formula & space group & system & functional & remark & result & measured \\
\hline
cubic CuIn₅O₈ & F4̄3m, cubic & - & MACE-MPA-0 (machine-learned potential) & - & V/N 14 Å3/atom & - \\
tetragonal CoF₆K₂Pd & P4/mmm, tetragonal & - & DFT (PBEsol) & - & computed bandgap 0.0 eV & - \\
RbCdF3 & Pm-3m & - & DFT-LDA & - & computed minimum direct band gap 4.928 eV & - \\
SnSiO4 & Cmmm & - & SCAN & - & computed minimum direct band gap 3.094 eV & - \\
ZrTiO4 & P21 & - & MACE-MPA-0 (machine-learned potential) & - & V/N 11 Å3/atom & - \\
hexagonal C₂HfSi & P6₃mc, hexagonal & - & PET-MAD-S 1.6+D3(BJ) (machine-learned potential) & - & compression modulus 166 GPa & - \\
monoclinic BiSb₃SeTe₅ & Cm, monoclinic & (010) biaxial strain, ε = +2.4% & PBE+D3(BJ) & - & a 20.42 Å; cell length b 4.202 Å; c-axis lattice parameter 7.561 Å; D_calc 6.661 g/cm3; mean NN distance 2.987 Å; shortest center-to-vertex distance in the Sb coordination polyhedron 2.832 Å & - \\
Bi2Sb4Se3Te6 & - & sheet & r2SCAN meta-GGA & - & VBM depth below vacuum 5.3 eV & - \\
SnSi2 & P3m1 & - & DFT (PBE) & - & D_calc 3.866 g/cm3; mean NN distance 2.476 Å; a 4.099 Å; c-axis lattice parameter 20.65 Å; ⟨dNN⟩ (Sn site, 4-fold coordination) 2.670 Å & - \\
trigonal Al₂InP₃ & P3m1, trigonal & - & DFT (PBEsol) & - & D_calc 3.290 g/cm3; mean NN distance 2.390 Å; a 3.962 Å; c-axis lattice parameter 9.718 Å; ⟨dNN⟩ (P site, 4-fold coordination) 2.429 Å & - \\
orthorhombic Bi₂GeS₂Te₂ & Imm2, orthorhombic & - & PET-OMat-S (machine-learned potential) & - & ΔEf -0.1 eV per atom & - \\
monoclinic AlAs₂Ga₂P & Pm, monoclinic & - & DFT (PBEsol) & doubtful & me* 0.17 m0 & - \\
monoclinic Nb₂Ru₅Ta₃ & P2/m, monoclinic & - & PET-OMat-S (machine-learned potential) & - & V/N 16 Å3/atom & - \\
cubic Laves phase Be₂Ta & - & under 3 GPa pressure & PET-OMAD-S (machine-learned potential) & without LO-TO splitting & highest optical phonon frequency at Γ 630 1/cm & - \\
Ti2Si3C5 & R3m & +0.8% uniaxial strain along [1-100] & DFT (PBEsol) & doubtful & me* 0.70 m0 & - \\
rhombohedral Al₄AsSb₃ & R3m, rhombohedral & - & DFT (PBEsol) & - & D_calc 4.108 g/cm3; mean NN distance 2.589 Å; a 4.277 Å; c-axis lattice parameter 41.95 Å; ⟨dNN⟩ (Al site, 4-fold coordination) 2.621 Å & - \\
tetragonal C₃HfTa₂ & I4/mmm, tetragonal & +0.8% uniaxial strain parallel to [100] & DFT (PBE) & - & average DOS within approximately ±0.2 eV of the Fermi level 0.294 states/eV per atom; energy relative to the unstrained structure 1.046 meV atom⁻¹; uniaxial stress (+ tensile, − compressive) 3.529 GPa & - \\
Li4TeSeO8 & Amm2 & - & DFT (PBEsol) & - & first-shell Se bond distance (max.) 1.680 Å & - \\
rhombohedral thallium bismuth selenide (TlBiSe₂) & R3̄m, rhombohedral & - & DFT (PBEsol) & - & V/N 29 Å3/atom & - \\
tetragonal Au₂LaMn & P4/mmm, tetragonal & (001) biaxial strain, ε = +2% & r2SCAN meta-GGA & - & average DOS within approximately ±0.2 eV of the Fermi level 0.617 states/eV per atom; Fermi velocity averaged over the Fermi surface 4.733 10⁵ m/s; spin polarisation near the Fermi level -27.15 %; highest spin magnetic moment among all atomic sites 4.171 μ_B & - \\
TaNi3GeSi3 & Pm & - & DFT (PBEsol) & - & ⟨dNN⟩ (Ta site, 12-fold coordination) 2.761 Å & - \\
HfTiV2N4 & P2/m & +2% biaxial strain in the (001) plane & GFN1-xTB (tight binding) & doubtful: it relaxed to a cell whose proportions differ from the given one's by over 8% & V/N 9 Å3/atom & - \\
cubic Al₄MgO₈Zn & F4̄3m, cubic & under 5 GPa pressure & DFT (PBE) & - & me* 0.36 m0 & - \\
InBAsSb & Pmm2 & - & MACE-MPA-0 (machine-learned potential) & - & minimum optical phonon frequency ω_min at the Γ point (imaginary modes negative) 60.53 1/cm & - \\
GeF2 & P212121 & - & DFT (PBEsol) & doubtful & a 4.927 Å; cell length b 4.955 Å; c-axis lattice parameter 7.968 Å & a = 4.682, b = 5.158, c = 8.312 Å (diffraction, on the paper's own axes) \\
cubic C₄VZr₃ & Pm3̄m, cubic & - & WC & - & average DOS within approximately ±0.2 eV of the Fermi level 0.351 states/eV per atom & - \\
tetragonal HfNi₂Si₂ & I4/mmm, tetragonal & - & DFT (PBEsol) & - & V/N 13 Å3/atom & - \\
monoclinic GePt₈Si₇ & Pm, monoclinic & - & r2SCAN meta-GGA & - & average DOS within approximately ±0.4 eV of the Fermi level 0.238 states/eV per atom & - \\
rhombohedral CuMn₂NiSb₂ & R3m, rhombohedral & -0.8% uniaxial strain parallel to [0001] & DFT (PBEsol) & - & computed bandgap 0.0 eV & - \\
monoclinic HfNbO₈V₂ & P2/m, monoclinic & - & DFT-LDA & doubtful: the average over energy may be far from the value at the Fermi level itself, and can even change the other way & average DOS within approximately ±0.4 eV of the Fermi level 0.558 states/eV per atom & - \\
tetragonal NiPtSi₂ & P4mm, tetragonal & - & DFT-LDA & - & average DOS within approximately ±0.2 eV of the Fermi level 0.268 states/eV per atom; Fermi velocity averaged over the Fermi surface 5.589 10⁵ m/s & - \\
orthorhombic CaO₉Pb₂Zr₃ & Amm2, orthorhombic & [010] axis strained by +2%, remaining dimensions unchanged & DFT (PBEsol) & - & mean NN distance 2.087 Å; shortest center-to-vertex distance in the Pb coordination polyhedron 2.324 Å; first-shell Pb bond distance (max.) 2.324 Å & - \\